Calculated properties

ReTiSr₂O₆ in I4/m
functional: r²SCAN+U
maximum local magnetic moment: 1.21 μ_B
magnetic polarization J: 0.00 T
absolute spin polarisation at the Fermi level: 0.0 %

GaCuNi₂Ge in Pnma, spin polarisation off
functional: r2SCAN
density ρ: 8.40 g cm⁻³
atomisation energy per atom: 4.19 eV per atom
density of states at the Fermi level: 0.451 per eV per atom

BP₂ in Cmc2₁
functional: HSE06
calculated bandgap energy: 0.8 eV

LiBO in Imma
functional: PBE
formation enthalpy: -1.2 eV per atom

ReCrO₄ in I4₁md
functional: r²SCAN+U
density ρ: 7.98 g cm⁻³
density of states at the Fermi level: 0.151 per eV per atom

Na2ZnCoO4 in Pc
functional: r2SCAN
density ρ: 3.63 g cm⁻³
energy relative to the most stable decomposition products: 31 meV atom⁻¹
atomisation energy per atom: 3.95 eV per atom

CeMn2Si2 in I4/mmm
functional: PBE
formation enthalpy: -0.6 eV per atom

CoSbF8 in P-1
functional: r²SCAN+U
V/N: 14 Å^3/atom

AlBaBO₄ in Pna2₁
functional: G0W0 with spin-orbit coupling
calculated bandgap energy: 7.2 eV

SrTiF6 in R-3
functional: r²SCAN+rVV10
V/N: 15 Å^3/atom

CsRbS₂C₂N₂ in P1
functional: r2SCAN
formation enthalpy: -0.5 eV per atom

CrFeCa₂O₅ in Ima2
functional: r²SCAN+U
maximum local magnetic moment: 3.69 μ_B
magnetic polarization J: 0.00 T
ferromagnetic stabilization energy relative to the lowest competing magnetic order: -125 meV per magnetic atom

BePr₂Sb₄ in P4̄m2
functional: r²SCAN+rVV10
magnitude of the volume change per added Li atom: 12.0 Å³

holmium sesquisulfide (Ho₂S₃) in R3̄c
functional: the Hubbard-I limit (on PBEsol, with multiplets scaled to measurement)
valence of the f ion in the Hubbard-I limit: 3
valence-band-to-f charge-transfer energy in the Hubbard-I approximation: 4.1 eV

Cr₉Li₅O₁₄ in Pm
functional: r²SCAN+U
remark: the magnetic order is undecided
net spin moment: 0.1 μB per atom

HClO in P212121
functional: rev-vdW-DF2
V/N: 18 Å^3/atom

Au₄Tm₃ in R3̄
functional: PBE
formation enthalpy: -0.9 eV per atom

Zr2Ge in I4/mmm
functional: r2SCAN
formation enthalpy: -0.7 eV per atom

Cu2CoSn in Fm-3m
functional: PBEsol
net spin moment: 0.0 μB per atom

TaCsB₂O₆ in Cc, gap: HSE06, wavelength: 589, thickness: 500
functional: r²SCAN+rVV10 with independent particles and HSE06's gap, where absorption reaches 1 per μm
absorption onset (α = 1 μm⁻¹): 5.51 eV

VCr₂O₇ in P6₃
functional: r²SCAN+U
density ρ: 2.81 g cm⁻³
energy relative to the most stable decomposition products: 14 meV atom⁻¹

Ba2FeSbO6 in Cmmm
functional: PBE+U
density ρ: 6.57 g cm⁻³

SmIr2B in P6222
functional: PBE
G-modulus: 38 GPa
elastic modulus: 107 GPa

cubic potassium antimonide
functional: r²SCAN+rVV10
net spin moment: 0.0 μB per atom

Ti3Fe17 in I4/mcm
functional: r2SCAN
density ρ: 6.90 g cm⁻³
energy relative to the most stable decomposition products: 305 meV atom⁻¹
atomisation energy per atom: 4.46 eV per atom
density of states at the Fermi level: 0.56 per eV per atom

Mn₄ScTh in Cmc2₁
functional: r2SCAN
bulk modulus B0: 61 GPa

thorium tritelluride (ThTe₃) in Cmcm
functional: rev-vdW-DF2
net spin moment: 0.0 μB per atom

B19 RhMo
functional: r2SCAN
net spin moment: 0.0 μB per atom

rubidium tellurate (Rb₂TeO₄) in I4̄
functional: r2SCAN
net spin moment: 0.0 μB per atom

TiRuO4 in I41md
functional: r²SCAN+rVV10
formation enthalpy: -2.3 eV per atom

InPt₂Sm₂ in P4/mbm
functional: PBE
V/N: 23 Å^3/atom

CrF2 in P21/c
functional: r²SCAN+U
formation enthalpy: -2.6 eV per atom
expt.: CrF2 (monoclinic, P21/c): formation enthalpy -754 kJ/mol